Within PBEsol, the (11-20) surface of In2NAs (space group P3m1) (5.8 Å film) is found to have an ionization potential (IP) of 5.0 eV.

A (11-20)-oriented film of niobium mononitride (thickness ≈ 8 Å, Ta substituted for the outermost Nb) was studied in PBE, where its workfunction equals 4.2 eV.

Within PBE, NbW2Mo2 (space group I4mm, #107) is found to have a DOS near EF (about ±0.4 eV) of 0.456 states/eV per atom.

A (0001)-oriented film of Fe3Sn (thickness ≈ 8 Å, Si substituted for the outermost Sn) was studied in r2SCAN, where its magnetic moment per atom equals 2.0 μB per atom.

Within LDA, a (11-20)-oriented surface of cadmium germanium nitride (space group R3m, #160) (slab thickness = 10.0 Å) is found to have a CBM depth below vacuum of 5.3 eV.

Experimentally, SnO (P4/nmm) has a volume of 18.13 Å³/atom (296 K, diffraction). α-stannous oxide (space group P4/nmm, #129) was studied in optB88-vdW, where its mean atomic volume equals 20 A^3/atom.

Experimentally, RuSi (phase not stated) has a formation enthalpy of -67 kJ/mol (298 K). CsCl-type ruthenium monosilicide (space group Pm-3m, #221) was studied in RPBE (remark: doubtful: it includes the strain energy of another functional's geometry), where its ΔEf equals -0.6 eV per atom.

Within PET-OMAD-S (machine-learned potential), Al5InP5As (space group R3, #146) is found to have an elastic stiffness coefficient c44 of 32.17 GPa, a highest Gamma-point phonon wavenumber of the calculated cell of 431.3 cm^-1, a ΔH_mix relative to In6P5As (R3) and Al6P5As (R3) of 4.709 meV atom⁻¹, a ν (Hill average) of 0.290, an empirical-model Hv of 5.706 GPa and a longitudinal acoustic velocity (polycrystalline average) of 6.442 km/s.

Within PBEsol, TaNb5N6 (space group P-6m2, #187) is found to have a DOS near EF (about ±0.4 eV) of 0.144 states/eV per atom.

Nb3CN2 (space group Amm2, #38) was studied in PBE, where its DOS near EF (about ±0.4 eV) equals 0.419 states/eV per atom.

Within r2SCAN, the (110) surface of FeCoPd2 (space group Pmmm) (6.6 Å film) is found to have a workfunction of 4.7 eV.

Within LDA, a (10-10)-oriented surface of Mg2ZnO3 (space group P-3m1, #164) (slab thickness = 5.1 Å) is found to have a mean NN distance of 1.883 Å, a film thickness measured between the outermost atomic centers of 5.088 Å and a closest atom–atom distance of 1.841 Å.

Neutral interstitial Ga (Ga_{i}) in GaAlN2 (space group Cm, #8) (48 atoms/cell) was studied in HSE06, where its theoretical largest Eg near the Fermi energy equals 1.475 eV, its theoretical HOMO-LUMO gap equals 1.102 eV, its net spin magnetic moment per cell equals 1 μB and its maximum local spin moment equals 0.070 μB.

Y on the La site (Y_{La}) in KLaSiS4 (space group P21/m, #11) (1 of 4 replaced) was studied in r2SCAN, where its substitutional energy equals 0.5 eV.

Within r2SCAN, Al on the Hg site (Al_{Hg}) in Cs2HgS2 (space group P21/c, #14) (1 of 6 replaced) (remark: doubtful: it includes the strain energy of another functional's geometry) is found to have a substitutional energy of 0.5 eV.

Within LDA, W on the Mo site (W_{Mo}) (next to 6 Se) in MoSeTe (space group P-6m2, #187) (1 of 8 replaced) is found to have a theoretical largest Eg near the Fermi energy of 0.636 eV and a theoretical HOMO-LUMO gap of 0.636 eV.

Within PBE, a neutral vacant Zn site (Va_{Zn}) (next to 8 Cd, 2 Pd and 2 Zn) in PdPtCd4Zn2 (space group Pmm2, #25) (32 atoms/cell) is found to have a mean outward NN displacement Δr around the defect of -0.039 Å and a maximum host-atom displacement Δr_max of 0.397 Å.

Experiment gives Fe (Im-3m) a Poisson's ratio of 0.293 (293 K, soft). Experiment gives Fe (bcc, Im-3m) a shear modulus of 81 GPa. Experiment gives Fe (α, bcc, Im-3m) a Young's modulus of 207 GPa (298 K). Within MEAM (force field), iron (space group Fm-3m, #225) is found to have a shear modulus (VRH average) of 42.90 GPa, a polycrystalline Young's modulus (Hill) of 118.8 GPa, an elastic stiffness coefficient c11 of 193.4 GPa, an elastic stiffness coefficient c12 of 162.0 GPa, an elastic stiffness coefficient c44 of 81.81 GPa and a ν (Hill average) of 0.385.

Zr2GeSiO8 (space group I-4, #82) was studied in PBEsol, where its theoretical largest Eg near the Fermi energy equals 4.080 eV and its theoretical HOMO-LUMO gap equals 4.080 eV.

In experiments on Sb4S3Se3 (alloy, Pnma), the band gap is 1.33 eV (nanostructure, optical absorption). Within HSE06@PBE, a neutral Se vacancy (site 5 of 6) in Sb4S3Se3 (space group Pm) (40-atom cell) is found to have a theoretical largest Eg near the Fermi energy of 0.714 eV and a theoretical HOMO-LUMO gap of 0.714 eV.

Li3Zn2SbO6 (space group C2/m, #12) was studied in LDA, where its closest atom–atom distance equals 1.990 Å.

A neutral vacant S site (Va_{S}) in a sheet of Ga2SeS (32 atoms/cell) was studied in HSE06 (remark: doubtful), where its ionization potential (IP) equals 6.0 eV.

Zn5Se2Te3 (space group R3m, #160) was studied in PBEsol, where its lowest q = 0 optical phonon frequency ν_opt (minus sign if imaginary) equals 28.83 cm^-1.

A (11-20)-oriented surface of TlYS2 (space group R-3m, #166) (slab thickness = 4.0 Å) was studied in r2SCAN, where its mean NN distance equals 2.705 Å, its film thickness measured between the outermost atomic centers equals 2.022 Å and its closest atom–atom distance equals 2.591 Å.

Within LDA, an ultrathin sheet of Hf3ZrS8 (space group P2/m, #10) (2L) is found to have an ionization potential (IP) of 6.5 eV.

Zn2PBr (space group R3m, #160) was studied in PBEsol, where its theoretical HOMO-LUMO gap equals 0.000 eV.

Within PBE, a (0 1 0)-oriented surface of WMo2AlN4 (space group Cm, #8) (slab thickness = 7.7 Å) is found to have a surface energy per unit area of 1.3 J/m^2.

Within SCAN, a (0 1 0)-oriented surface of HZO (space group Pc, #7) (slab thickness = 5.0 Å) (remark: doubtful: it includes the strain energy of another functional's geometry) is found to have a surface energy per unit area of 1.9 J/m^2.

Bi substituting for S (site 1 of 5) in Cd3Hg2S5 (space group R3m) (5% Bi) was studied in r2SCAN, where its unit cell dimension a equals 4.192 Å, its lattice parameter c equals 51.59 Å, its mean distance between the dopant and its 4 nearest neighbours equals 2.795 Å and its change in cell volume per atom equals 2.062 %.

A (11-20)-oriented surface of In3PAs2 (space group P3m1, #156) (slab thickness = 8.6 Å) was studied in AM05 (remark: doubtful: it includes the strain energy of another functional's geometry), where its surface energy per unit area equals 0.5 J/m^2.

Within PBEsol, the (100) surface of α-ZrSi (space group Pnma) (13.9 Å film) is found to have a mean NN distance of 2.566 Å, a film thickness measured between the outermost atomic centers of 12.31 Å and a closest atom–atom distance of 2.426 Å.

InAlS3 (space group R-3, #148) was studied in HSE06@PBE, where its theoretical largest Eg near the Fermi energy equals 2.208 eV and its theoretical HOMO-LUMO gap equals 2.208 eV.